First-principles data

Calculations on hexagonal AlP (space group P63/mmc) with rev-vdW-DF2 yield a calculated electronic band gap of 0.63 eV. When AlP (F-43m) is measured, the band gap is 2.45 eV (300 K, indirect absorption edge).

Calculations on rhombohedral Mo4TiN5 (space group R-3m) with SevenNet-l3i5 (machine-learned potential) yield a volume per atom of 10.2 Å^3/atom.

With LDA, we obtain for IrAsS (space group Pmn21) a volume per atom of 16.5 Å^3/atom.

Calculations on hexagonal YSeH (space group P-6m2) with GGA-PBE yield a volume per atom of 16.7 Å^3/atom.

With r²SCAN, we obtain for a sheet of GeBiInTe4 (remark: without LO-TO splitting) an ω_max(Γ) of 162 1/cm.

Calculations on HfGeSi4N8 (space group Pm) with GFN1-xTB (tight binding) yield a volume per atom of 12.2 Å^3/atom.

With GGA-PBE, we obtain for monoclinic Sc2InAlGaN5 (space group Cm) a unit cell dimension a of 10.28 Å, a unit-cell edge length b of 3.113 Å, a cell parameter along the c axis of 7.729 Å, a D_calc of 5.612 g/cm³, a mean NN distance of 2.106 Å and an angle β between the conventional lattice vectors a and c of 117.3 degrees.

Calculations on trigonal Si5C4Ge (space group P3m1) with GGA-PBEsol yield a heat of formation of -0.02 eV atom⁻¹.

With MACE-MPA-0 (machine-learned potential), we obtain for BiCu2InO4 (space group P2/m) a lowest Γ-point phonon frequency excluding acoustic modes (imaginary reported as negative) of 22.71 1/cm.

Calculations on monoclinic AlAg (space group C2/m) (ε_biax = -1% in the (100) plane) with PET-MAD-S 1.6 (machine-learned potential) yield a volume per atom of 16.3 Å^3/atom. Experiment gives unstrained AlAg (R-3m) a volume of 17.18 Å³/atom (diffraction).

With GGA-PBEsol, we obtain for monoclinic Ti5Te2Se2 (space group C2/m) (ε_biax = -3.6% in the (100) plane) a largest Te–ligand distance in the first coordination shell of 2.909 Å and a lattice strain perpendicular to the (100) planes of 2.961 %.

Calculations on monoclinic TiNbNO3 (space group P21) with GGA-PBEsol yield a compression modulus of 229 GPa.